B20 iron monogermanide (space group P2₁3) was studied in DFT-r2SCAN, where its Pugh's ratio B/G equals 1.60, its longitudinal speed of sound equals 4.89 km/s, its transverse sound velocity equals 2.86 km/s, its average acoustic velocity equals 3.17 km/s, its Debye temperature equals 399 K and its minimum lattice thermal conductivity κ_min equals 1.1 W m⁻¹ K⁻¹. As measured, it has a Debye temperature of 390 K (cubic B20, single crystal, calorimetric, low-temperature specific heat). As measured, FeGe (P6/mmm) has a mean speed of sound of 3.06 km/s (powder, 298 K, 57Fe nuclear inelastic scattering).

Au₅MnPd₂ (space group Pbam) was studied in DFT-r2SCAN, where its density of states at the Fermi level with spin-orbit coupling equals 0.27 per eV per atom.

Sc4Ni2IrZn (space group R-3m) was studied in DFT-r2SCAN (remark: metallic, and in good metals electrons carry most of the heat), where its Pugh's ratio B/G equals 2.24, its longitudinal speed of sound equals 5.19 km/s, its transverse sound velocity equals 2.74 km/s, its average acoustic velocity equals 3.07 km/s, its Debye temperature equals 358 K and its minimum lattice thermal conductivity κ_min equals 0.91 W m⁻¹ K⁻¹.

VCrMn (space group P4mm) was studied in DFT-r2SCAN, where its mean atomic volume equals 13.2 Å3/atom.

CuGd₂O₁₄S₂Te₂ (space group P1̄) was studied in DFT-r2SCAN, where its magnitude of the spin contribution to the gadolinium magnetic moment in the presence of SOC equals 6.84 μB and its magnitude of the spin contribution to the copper magnetic moment in the presence of SOC equals 0.69 μB.

Within r2SCAN+rVV10, C₁₀H₁₀F₂N₂O₄ (space group P2₁) is found to have a mh* along b of 12 m₀.

CeLi₄Sc₃Se₈ (space group R3̄m) was studied in DFT-r2SCAN, where its DOS effective mass md* of the conduction band equals 0.88 m₀, its 300 K effective density of conduction-band states NC equals 2.1e+19 per cm³, its energy difference from the first conduction band to the next with the same spin equals 0.00 eV, its energy of the opposite-spin conduction band minimum above the CBM equals 0.03 eV, its m*_DOS,h equals 18 m₀ and its effective valence band density of states (300 K) equals 1.8e+21 per cm³.

Sr3Fe3TaSi2O14 (space group P321) was studied in r2SCAN+U, where its n(O 2p) per atom summed over filled states equals 5.2 and its DOS-weighted average of E − E_VBM over occupied O 2p states equals -2.31 eV.

GaPt₅Sn (space group P4/mmm) was studied in DFT-r2SCAN, where its ε2 at 0.5 eV excluding the intraband (Drude) term equals 36, its ε2 at 0.75 eV excluding the intraband (Drude) term equals 24, its ε2 at 1 eV excluding the intraband (Drude) term equals 21, its ε2 at 1.25 eV excluding the intraband (Drude) term equals 29, its ε2 at 1.5 eV excluding the intraband (Drude) term equals 45 and its ε2 at 2 eV excluding the intraband (Drude) term equals 28.

Within DFT-HSE06, CoH₅Sr₂ (space group I4mm) is found to have a theoretical energy band gap of 0.91 eV.

Within DFT-r2SCAN, MgGeAs2 (space group I-42d) is found to have a hole effective mass in the ab plane of 0.52 m₀ and a mh* (∥ c) of 0.24 m₀.

C₁₄H₂₈CoNa₂O₂₀ (space group P1̄) was studied in r2SCAN+U+rVV10 shifted to the HSE06 gap, where its RI (long-wavelength limit) equals 1.69, its optical permittivity ε_opt equals 2.84, its RI at 589 nm equals 1.73, its double refraction at long wavelengths equals 0.209, its birefringence at a wavelength of 589 nm equals 0.261 and its Vd equals 18.

Within r2SCAN+rVV10, C₂₂H₈F₁₄N₂O₄ (space group P1̄) is found to have a hole mass along the a-axis of 6.0 m₀.

Rb₂Se₅U₂ (space group Cmce) was studied in r2SCAN+rVV10, where its Js equals 0.18 T.

CoPtAl2 (space group Fm-3m) was studied in DFT-r2SCAN, where its elastic constant C11 equals 260 GPa, its elastic constant C12 equals 145 GPa and its elastic constant C44 equals 122 GPa.

Within DFT-r2SCAN, the 119Sn Mössbauer spectrum of manganese metastannate (space group Pnma) is found to have a δIS (Sn, rel. to CaSnO₃ or SnO₂) of 0.11 mm/s, a QS(Sn) of -0.42 mm/s, a tin electric field gradient (Vzz) of 4.99 ×10²¹ V/m² and an EFG asymmetry (Sn) of 0.22.